Calculated properties

Fe3 Ir1 in P4/mmm was studied in DFT-r2SCAN, where its second-order elastic constant C12 equals 115.0 GPa, its second-order elastic constant C13 equals 164.8 GPa, its second-order elastic constant C33 equals 333.4 GPa, its second-order elastic constant C44 equals 137.6 GPa, its largest local spin magnetic moment μ_spin equals 3.029 μ_B and its Poisson's ratio (Hill) equals 0.294.

Ba1 Sn1 in P4/mmm was studied in mBEEF, where its average volume per atom equals 36.2 Å³/atom. As measured, Ba1 Sn1 (Cmcm) has a volume of 38.53 Å³/atom (diffraction).

Within HSE06+D3, C1 Te2 in Pbcn (+1.6% (001) biaxial strain, out-of-plane dimension fixed) is found to have an average nearest-neighbor distance of 1.896 Å, a minimum distance from C to its nearest neighbors of 1.896 Å and a maximum first-shell C–neighbour separation r_max of 1.896 Å.

Within SevenNet-l3i5 (machine-learned potential), Na1 O4 Ti2 in Fd-3m is found to have an average volume per atom of 11.8 Å³/atom. Measurements on Na1 O4 Ti2 (Pnma) find a volume of 10.51 Å³/atom (diffraction).